{"formula": "C4H9NO4Se", "sg": "Pc", "case": "at p = 1 GPa", "xc": "r2SCAN+D3(BJ)", "calculated lowest direct bandgap [eV]": 4.237}
{"formula": "skippenite (Bi2Se2Te)", "sg": "R-3m", "xc": "DFT (LDA)", "calculated lowest direct bandgap [eV]": 0.405, "measured": "Bi2Se2Te (alloy, R-3m): band gap = 0.25 eV (ARPES at 10-80 K)"}
{"formula": "C2H5N11O2", "sg": "P-1", "case": "at 4.5 GPa", "xc": "r2SCAN+D3(BJ)", "remark": "doubtful", "hole effective mass m_h* harmonically averaged over directions [mₑ]": 6.760}
{"formula": "BaCoF6", "sg": "R-3m", "xc": "DFT-r2SCAN", "maximum local spin moment [μ_B]": 3.474}
{"formula": "wurtzite magnesium selenide", "case": "ε_[11-20] = -1.5%, uniaxial", "xc": "DFT-HSE06", "mean transverse normal strain [%]": 0.503}
{"formula": "HfV3O6", "sg": "R-3", "case": "(0001) in-plane biaxial strain of -2.4%, no out-of-plane cell relaxation", "xc": "DFT-PBEsol", "calculated E_gap [eV]": 1.1}
{"formula": "TiReS4", "sg": "P-3m1", "xc": "DFT-r2SCAN", "electronic density of states near the Fermi level (within about 0.4 eV) [states/eV per atom]": 0.576, "maximum local spin moment [μ_B]": 0.008}
{"formula": "Sr3ZnS4", "sg": "P4/mmm", "xc": "DFT-PBEsol", "formation energy [eV atom⁻¹]": -1.6}